{"formula": "LiRuZnSb", "sg": "F-43m", "case": "(110) slab", "xc": "r2SCAN meta-GGA", "remark": "on (110), nearest to Ru", "r2SCAN H2(g) dissociative chemisorption barrier [eV]": 0.15}
{"formula": "TlNbO3 (thallium metaniobate)", "sg": "P1", "xc": "r2SCAN meta-GGA", "cell volume per atom [Å3/atom]": 15.3}
{"formula": "BiSbO3", "sg": "P2_1/c", "xc": "HSE06 hybrid DFT", "calculated VBM–CBM gap [eV]": 3.49}
{"formula": "HgCd3In8Se16", "sg": "P-4m2", "xc": "r2SCAN+rVV10", "G [GPa]": 18, "modulus of elasticity [GPa]": 50}
{"formula": "NiPd5", "sg": "P4/mmm", "xc": "r2SCAN meta-GGA", "density ρ [g/cm³]": 11.44, "ΔE vs. competing phases [meV per atom]": 1, "cohesive energy Ec [eV/atom]": 4.21, "density of states at the Fermi energy [per eV per atom]": 0.97}
{"formula": "Ti5C3O2", "sg": "C2/m", "xc": "r2SCAN meta-GGA", "γ (most stable face and termination) [J m-2]": 0.99, "work function of the most stable termination of the lowest-energy surface [eV]": 2.35}
{"formula": "Pb4PtIr3O14", "sg": "Pmna", "xc": "r2SCAN meta-GGA", "density ρ [g/cm³]": 11.11, "ΔE vs. competing phases [meV per atom]": -4, "cohesive energy Ec [eV/atom]": 4.61, "density of states at the Fermi energy [per eV per atom]": 0.30}
{"formula": "ZnTi2O4", "sg": "P41212", "xc": "r2SCAN meta-GGA", "cell volume per atom [Å3/atom]": 10.8}
{"formula": "Sr3Mg4ON4", "sg": "P2/m", "case": "(10-3) slab", "xc": "r2SCAN meta-GGA", "ionization energy [eV]": 2.98}
{"formula": "FeSc15O24", "sg": "R-3", "xc": "r2SCAN meta-GGA", "G [GPa]": 85, "modulus of elasticity [GPa]": 222}
{"formula": "TiS2 (titanium disulphide)", "sg": "R-3m", "experiment": "TiS2 (C2/m): volume 39.12 Å³/atom (diffraction)", "xc": "r2SCAN+rVV10", "cell volume per atom [Å3/atom]": 19.3}
{"formula": "pirquitasite (AZTS)", "sg": "I-4", "case": "(100) slab, slab: large", "xc": "the study of adsorption in HSE06+D4 (starting from r2SCAN+rVV10's structures)", "ΔE_O* (HSE06+D4) [eV]": 1.83, "ΔE_S* (HSE06+D4) [eV]": -0.10, "ΔE_O* − ΔE_S* at the HSE06-D4 level [eV]": 1.93}